Calculated properties

Within r²SCAN, La2Zr2O7 (C2/m) is found to have an orientationally averaged electronic relative permittivity εr,∞ of 3.599 and an orientationally averaged refractive index in the long-wavelength limit of 1.897.
orthorhombic Cs2SI2Cl2Br2 (Fmmm, #69) was studied in r2SCAN+D3(BJ)-ATM, where its orientationally averaged effective hole mass (harmonic average) equals 0.341 m_0.
orthorhombic ZrBi2O5 (Cmc21, #36) (at the lattice parameters of Bi2TiO5) was studied in GGA-PBEsol, where its lowest ω_opt(Γ) (< 0 if imaginary) equals 70.61 cm^-1.
orthorhombic ZrLi2GeN2O2 (Pmm2, #25) was studied in GGA-PBEsol, where its atomic volume equals 10.0 Å³ per atom.
Within GGA-PBEsol, monoclinic Ga2AlIn3P6 (C2/m, #12) (remark: doubtful: the cell and its end members may not have kept one structure) is found to have an enthalpy of mixing ΔH_mix from the R-3m end members InAlP2 and InGaP2 of 1.872 meV per atom.
Ni3Ag2Bi (P-6m2) (on the lattice of Ni3In2Bi) was studied in r²SCAN, where its lowest ω_opt(Γ) (< 0 if imaginary) equals 38.68 cm^-1.
Within HSE, orthorhombic Ta2Zn3O8 (Cmce, #64) is found to have an enthalpy of formation of -2.19 eV per atom.
Within rVV10, monoclinic ZnBeI2Br2 (C2, #5) is found to have an average electron effective mass of 0.39 m_0.
Within GGA-PBEsol, tetragonal PtCaSiGe2 (I4mm, #107) ((110) biaxial strain, ε = -1.2%) is found to have a lowest ω_opt(Γ) (< 0 if imaginary) of 101.5 cm^-1.
wolframite WNiO4 ((001) biaxial strain, ε = +2%) was studied in r2SCAN+rVV10 (remark: not the ground state), where its atomic volume equals 10.8 Å³ per atom. In experiments on unstrained WNiO4 (P2/c), the volume is 10.65 Å³/atom (diffraction).
Within r²SCAN, tetragonal Mo2WTiSi8 (P4/mmm, #123) is found to have an atomic volume of 13.5 Å³ per atom.
Within r²SCAN, orthorhombic Si2CGe (Pmn21, #31) (-1.2% uniaxial deformation along [010]) is found to have an a of 3.388 Å, a unit-cell edge length b of 6.209 Å, a c-axis lattice parameter of 5.637 Å, a ρ of 3.943 g cm⁻³, a mean distance to the closest neighbouring atom of 2.024 Å and a minimum first-shell distance around Si of 1.907 Å.